First-principles data

wurtzite mercury telluride (space group P6_3mc) by PBE (remark: doubtful) → shear modulus (Hill average) 12.47 GPa, Young's modulus (Hill average) 33.33 GPa, elastic constant C11 51.84 GPa, elastic constant C12 28.45 GPa, elastic constant C13 20.52 GPa, elastic constant C33 61.92 GPa; vs lab value: HgTe (F-43m): shear modulus = 14.7 GPa, Young's modulus = 39.4 GPa (290 K, Hill average from single-crystal stiffnesses)
HfNbSi4 (space group Amm2) by PET-OMat-S (machine-learned potential) → shear modulus (Hill average) 83.40 GPa, Young's modulus (Hill average) 208.8 GPa
Ba6GaN5 (space group P63/mcm) by r2SCAN+D3(BJ) → shear modulus (Hill average) 14.25 GPa, Young's modulus (Hill average) 39.49 GPa, elastic constant C11 89.19 GPa, elastic constant C12 53.12 GPa, elastic constant C13 31.36 GPa, elastic constant C33 109.2 GPa
ScInN2 (space group P4/mmm) by PBEsol → shear modulus (Hill average) 120.8 GPa, Young's modulus (Hill average) 300.3 GPa, elastic constant C11 381.9 GPa, elastic constant C12 83.39 GPa, elastic constant C13 127.2 GPa
In5GaN6 (space group P31m) by PET-OMAD-S (machine-learned potential) → shear modulus (Hill average) 57.54 GPa, Young's modulus (Hill average) 151.4 GPa, elastic constant C11 219.0 GPa, elastic constant C12 108.7 GPa, elastic constant C13 83.51 GPa, elastic constant C33 242.7 GPa
Mg2Zn3S4Se (space group R3m) by PET-OMat-S (machine-learned potential) → shear modulus (Hill average) 24.34 GPa, Young's modulus (Hill average) 64.18 GPa, elastic constant C11 93.60 GPa, elastic constant C12 43.94 GPa, elastic constant C13 36.29 GPa, elastic constant C33 110.1 GPa
Sc2TaNbO8 (space group P1) by MACE-MPA-0 (machine-learned potential) → shear modulus (Hill average) 69.40 GPa, Young's modulus (Hill average) 181.2 GPa, highest zone-centre vibration of the computed cell 813.0 cm⁻¹, energy relative to the P2 order with 75% unlike pairs 35.13 meV/atom, Poisson's ratio (Hill average) 0.305, longitudinal speed of sound in a polycrystal 6.641 km/s
LaSc2N3 (space group P-3m1) by MACE-MPA-0+D3(BJ) (machine-learned potential) → shear modulus (Hill average) 110.1 GPa, Young's modulus (Hill average) 271.9 GPa, elastic constant C11 299.2 GPa, elastic constant C12 90.61 GPa, elastic constant C13 101.8 GPa, elastic constant C33 359.1 GPa
In3AlO6 (space group R32), R3 chemical order, 38% hetero-pairs by SevenNet-0 (machine-learned potential) → shear modulus (Hill average) 61.46 GPa, Young's modulus (Hill average) 163.6 GPa, highest zone-centre vibration of the computed cell 597.5 cm⁻¹, energy relative to the R3 order with 50% unlike pairs -1.272 meV/atom, Poisson's ratio (Hill average) 0.331, longitudinal speed of sound in a polycrystal 6.148 km/s
Hf2Si2PI (space group P4mm) by PBE → shear modulus (Hill average) 44.82 GPa, Young's modulus (Hill average) 105.3 GPa, elastic constant C11 198.6 GPa, elastic constant C12 46.12 GPa, elastic constant C13 28.00 GPa, elastic constant C33 37.71 GPa
GaBNP (space group P3m1), in the InBNP lattice by PBEsol → shear modulus (Hill average) 92.23 GPa, Young's modulus (Hill average) 194.7 GPa, elastic constant C11 223.4 GPa, elastic constant C12 12.93 GPa, elastic constant C13 -6.69 GPa, elastic constant C33 212.0 GPa
Sn2CGe (space group P3m1) by PET-OMat-S (machine-learned potential) → shear modulus (Hill average) 31.38 GPa, Young's modulus (Hill average) 80.80 GPa, elastic constant C11 97.38 GPa, elastic constant C12 41.17 GPa, elastic constant C13 41.17 GPa, elastic constant C33 133.6 GPa
NaCl-type boron arsenide by GFN1-xTB (tight binding) → shear modulus (Hill average) 82.25 GPa, Young's modulus (Hill average) 210.8 GPa, elastic constant C11 297.6 GPa, elastic constant C12 92.32 GPa, elastic constant C44 70.88 GPa, Poisson's ratio (Hill average) 0.281; vs lab value: BAs (cubic, F-43m): Young's modulus = 388 GPa (single crystal), Poisson's ratio = 0.22; BAs (zincblende, F-43m): shear modulus = 128 GPa (single crystal, averaged)
BAl2P2As (space group Imm2) by PET-OMAD-S (machine-learned potential) → shear modulus (Hill average) 53.84 GPa, Young's modulus (Hill average) 135.7 GPa, Poisson's ratio (Hill average) 0.260, Vickers hardness (empirical estimate) 8.130 GPa, longitudinal speed of sound in a polycrystal 7.308 km/s, transverse speed of sound in a polycrystal 4.159 km/s
Mn2RhGa (space group P4/mmm) by PET-OMat-S (machine-learned potential) → shear modulus (Hill average) 46.02 GPa, Young's modulus (Hill average) 124.3 GPa, Poisson's ratio (Hill average) 0.351
Co2AgCu (space group R3m) by SevenNet-0 (machine-learned potential) → shear modulus (Hill average) 34.47 GPa, Young's modulus (Hill average) 94.35 GPa, elastic constant C11 239.0 GPa, elastic constant C12 145.9 GPa, elastic constant C13 50.60 GPa, elastic constant C33 162.8 GPa